Simulation summary

We ran GFN1-xTB (tight binding) on ordered Si0.5Sn0.5 (No. 44) and found that its modulus of rigidity (Hill average) is 17.98 GPa, its isotropic Young's modulus in the Voigt–Reuss–Hill (VRH) scheme is 49.06 GPa, its VRH Poisson's ratio is 0.364, its hardness (Vickers, empirical estimate) is 2.714 GPa, its speed of sound (longitudinal, polycrystalline) is 4.452 km/s and its S-wave velocity of the polycrystalline material is 2.056 km/s. We ran vdW-DF-cx on YPbPTe (No. 123) and found that its modulus of rigidity (Hill average) is 36.22 GPa, its isotropic Young's modulus in the Voigt–Reuss–Hill (VRH) scheme is 91.39 GPa, its elastic stiffness c11 is 119.2 GPa, its elastic stiffness c12 is 63.54 GPa, its elastic stiffness c13 is 11.99 GPa and its elastic stiffness c33 is 161.7 GPa. We ran SevenNet-l3i5+D3(BJ) (machine-learned potential) on GeCO4 (No. 216) and found that its modulus of rigidity (Hill average) is 22.08 GPa, its isotropic Young's modulus in the Voigt–Reuss–Hill (VRH) scheme is 63.35 GPa, its elastic stiffness c11 is 179.4 GPa, its elastic stiffness c12 is 153.5 GPa, its elastic stiffness c44 is 31.57 GPa and its VRH Poisson's ratio is 0.435. When galena (lead sulfide) (No. 225) is calculated with optB88-vdW, the modulus of rigidity (Hill average) is 30.35 GPa, the isotropic Young's modulus in the Voigt–Reuss–Hill (VRH) scheme is 76.21 GPa, the elastic stiffness c11 is 123.5 GPa, the elastic stiffness c12 is 16.21 GPa and the elastic stiffness c44 is 20.32 GPa. Experimentally, PbS (Fm-3m) has a shear modulus of 27.9 GPa (isotropic average of measured elastic constants), a Young's modulus of 70.2 GPa (rock salt, ultrasonic sound velocity), a C11 of 127 GPa (galena, single crystal, 298 K), a C12 of 29.8 GPa (300 K) and a C44 of 24.8 GPa (300 K). When Ta3Pb (Pm-3n) is calculated with PET-OMAD-S (machine-learned potential), the modulus of rigidity (Hill average) is 42.33 GPa, the isotropic Young's modulus in the Voigt–Reuss–Hill (VRH) scheme is 117.5 GPa, the elastic stiffness c11 is 303.3 GPa, the elastic stiffness c12 is 109.0 GPa and the elastic stiffness c44 is 22.41 GPa. We ran MACE-MPA-0 (machine-learned potential) on Cd3Al2SnO8 (No. 8) and found that its modulus of rigidity (Hill average) is 40.65 GPa, its isotropic Young's modulus in the Voigt–Reuss–Hill (VRH) scheme is 111.3 GPa, its VRH Poisson's ratio is 0.369, its speed of sound (longitudinal, polycrystalline) is 5.738 km/s, its S-wave velocity of the polycrystalline material is 2.616 km/s and its θ_D from elastic constants is 375.9 K. When wurtzite cadmium sulfide (No. 186) is calculated with PET-OMAD-S+D3(BJ) (machine-learned potential), the modulus of rigidity (Hill average) is 15.38 GPa, the isotropic Young's modulus in the Voigt–Reuss–Hill (VRH) scheme is 42.75 GPa, the elastic stiffness c11 is 86.08 GPa, the elastic stiffness c12 is 57.96 GPa, the elastic stiffness c13 is 49.43 GPa and the elastic stiffness c33 is 98.40 GPa. Measurements on it find a shear modulus of 15 GPa, a Young's modulus of 45 GPa, a C11 of 84.31 GPa (hexagonal, single crystal, 298 K), a C12 of 50.4 GPa (greenockite, single crystal, 298 K, constant electric field), a C13 of 47.3 GPa (greenockite, single crystal, 298 K) and a C33 of 93.9 GPa (hexagonal (6mm), single crystal). When ordered Cd0.5Mg0.5S0.75Se0.25 (No. 25) is calculated with PET-MAD-S 1.6+D3(BJ) (machine-learned potential), the modulus of rigidity (Hill average) is 17.51 GPa, the isotropic Young's modulus in the Voigt–Reuss–Hill (VRH) scheme is 47.72 GPa, the VRH Poisson's ratio is 0.363, the speed of sound (longitudinal, polycrystalline) is 4.621 km/s, the S-wave velocity of the polycrystalline material is 2.144 km/s and the θ_D from elastic constants is 247.7 K.